| crystal | symmetry | theory | calculated energy band gap [eV] | experimental value |
|---|---|---|---|---|
| SnF4 | I4/mmm | optB86b-vdW | 3.23 | - |
| CrUO5(SeO4) | P-1 | DFT-HSE06 | 3.58 | - |
| beta-CsCl | - | DD-RSH-CAM with spin-orbit coupling | 8.65 | CsCl (Pm-3m): band gap = 8.3 eV |
| NaLaS2 | R-3m | DFT-PBEsol | 2.46 | - |
| Ca3GeO5 | P63mc | DFT-r2SCAN | 2.86 | - |
| α-PbO2 | Pbcn | DFT-HSE06 | 0.28 | PbO2 (β, P42/mnm): optical gap = 1.7 eV |
| AgLuS2 | I4_1md | DFT-HSE06 | 1.90 | - |
| CaZn2P2 | P-3m1 | DFT-HSE06 | 1.51 | - |
| CsNa3TiO4 | Cmcm | DFT-HSE06 | 4.82 | - |
| YCuTe2 | P3m1 | DFT-HSE06 | 1.13 | YCuTe2 (low-temperature trigonal, P-3m1): band gap = 0.6 eV (ceramic) |
| Zr2CoAu2 | I4/mmm | DFT (LDA) | 0.00 | - |
| PbTi2SnO6 | P1 | DFT-HSE06 | 2.54 | - |
| α-GeTe | R3m | DFT-HSE06 | 0.75 | optical gap = 0.8 eV (crystalline, approximate absorption edge, probably Burstein-shifted above the true gap) |
| Si4O7Br2 | C2 | DFT-HSE06 | 6.52 | - |
| CuAlBr4 | P-42c | DFT-HSE06 | 3.97 | optical gap = 4.39 eV (powder, diffuse reflectance onset) |
| La4Cu4O4Se3S | P4mm | DFT-r2SCAN | 1.87 | - |